DFT results

SiGe (Cm), (010) face, hydrogen-terminated film, 3.9 Å thick
functional: DFT-r2SCAN
ionization potential: 5.14 eV

SnSiGe₂ (Pmc2₁), In_Sn (site 2 of 2), substituted fraction x = 1/8
functional: DFT-HSE06
remark: doubtful: it includes the strain energy of another functional's geometry
substitution energy E_sub: 0.53 eV

NaScS2 (R-3m), As substituting for S, 1 in 14
functional: DFT (LDA)
remark: doubtful: the moment doesn't fit the electron count, so bands are partly filled on this k-mesh
net spin magnetization integrated over the cell: 0.570 μB
maximum local spin moment: 0.320 μB

Ga₄AlP₃Sb₂ (Cm), Pb_Ga (site 2 of 4), substituted fraction x = 1/12
functional: DFT (LDA)
remark: doubtful: it includes the strain energy of another functional's geometry
substitution energy E_sub: 1.75 eV

manganese mononitride (MnN) (I4/m), (110) face, 5.3 Å thick layer
functional: HSE12
calculated bandgap energy: 0.00 eV

Ti₄Al₃ (P6₃/m), (0001) face, 4.5 Å thick layer
functional: SG4
calculated bandgap energy: 0.00 eV

SrAuBi (F-43m), (110) surface, 5.0 Å film
functional: BEEF-vdW
E_vac − E_CBM: 3.02 eV

CsNaSe (P4/nmm)
functional: DFT-r2SCAN
lattice constant a: 4.989 Å
unit-cell parameter c: 8.128 Å
measured: a = 4.99, c = 8.087 Å (diffraction)